{"formula": "SnGe2SiO8", "sg": "P-1", "xc": "MACE-MPA-0 (machine-learned potential)", "bulk modulus B [GPa]": 213}
{"formula": "Bi3Ga2In", "sg": "#156", "case": "neutral Bi vacancy (next to 4 Ga), 24-atom cell, from the pure elements", "xc": "PET-MAD-S 1.6 (machine-learned potential)", "ΔEf [eV]": 2.44}
{"formula": "β-GaAlO3", "sg": "C2/m", "case": "(100) surface, 5.9 Å film", "experiment": "GaAlO3 (alloy, R-3c): band gap 6.45 eV (film, XPS energy-loss onset)", "xc": "HSE06@PBE", "theoretical Eg [eV]": 4.70}
{"formula": "LiAuCuIn", "sg": "F-43m", "case": "neutral Au-on-In antisite, 32-atom cell, from the pure elements", "xc": "PBEsol", "remark": "doubtful", "ΔEf [eV]": -0.06}